A15 Nb₃Ge by r²SCAN -> calculated band gap 0.00 eV; vs expt.: band gap = 0 eV (a metal, no gap)
TiCo2AsP (space group P3m1), 1 + 1 superlattice by r²SCAN -> volume per atom 13.7 Å^3/atom
NiAu₄ (space group I4/mmm, tetragonal) by BEEF-vdW (remark: doubtful: it includes the strain energy of another functional's geometry) -> formation energy from the elements 0.09 eV per atom
NbGaSrBaO₆ (space group F4̄3m, cubic), superlattice with a 1 + 1 repeat by LDA -> calculated band gap 3.41 eV
Sn₂Mo₃V₃ (space group R3̄, rhombohedral), superlattice with a 2 + 2 repeat by r²SCAN -> calculated band gap 0.00 eV
wurtzite HgTe (space group P6₃mc, hexagonal) by PET-OMat-S+D3(BJ) (machine-learned potential) -> volume per atom 35.2 Å^3/atom; vs expt.: HgTe (F-43m): volume = 33.50 Å³/atom (diffraction)
BiAuSr₂ (space group Fm3̄m, cubic) by PBEsol -> calculated band gap 0.33 eV
Ga₂Y (space group C2/m, monoclinic) by PBEsol -> average DOS within approximately ±0.4 eV of the Fermi level 0.453 states/eV per atom
Cu3Ag3Al2 (space group P21/m), 2 + 2 superlattice by EAM (force field) -> Hill-averaged shear modulus GH 29.75 GPa, E_VRH 81.89 GPa, VRH Poisson's ratio 0.377, longitudinal sound speed in the polycrystalline material 4.412 km/s, shear sound speed (polycrystalline) 1.963 km/s, Debye characteristic temperature from elastic data 265.8 K
Fe2InS2 (space group I4/mmm) by PBEsol -> average DOS within approximately ±0.4 eV of the Fermi level 0.423 states/eV per atom
KNaCd2Bi2 (space group P-3m1) by r²SCAN -> volume per atom 31.5 Å^3/atom
Eu₂Ca₂As₂O (space group Cmm2, orthorhombic), superlattice with a 2 + 2 repeat by HSE12s -> volume per atom 24.8 Å^3/atom
WHfSi (space group Pnma, orthorhombic) by r²SCAN -> unit cell dimension a 6.908 Å, b 3.500 Å, unit cell dimension c 8.151 Å, density ρ 13.16 g/cm3, average nearest-neighbor distance 2.579 Å, average nearest-neighbor distance around W (CN = 6) 2.624 Å
Cu₃MgBa₂P₄ (space group P4̄m2, tetragonal) by PET-OMAD-S (machine-learned potential) -> elastic stiffness c44 58.88 GPa, largest normal-mode wavenumber at the simulation cell's Brillouin-zone center 328.8 cm-1, VRH Poisson's ratio 0.266, longitudinal sound speed in the polycrystalline material 4.821 km/s, shear sound speed (polycrystalline) 2.721 km/s, Debye characteristic temperature from elastic data 340.9 K
NbSeS (space group R3m), 1 + 1 superlattice by rev-vdW-DF2 -> volume per atom 20.8 Å^3/atom
LaTeO (space group Cmce, orthorhombic) by r²SCAN -> volume per atom 23.7 Å^3/atom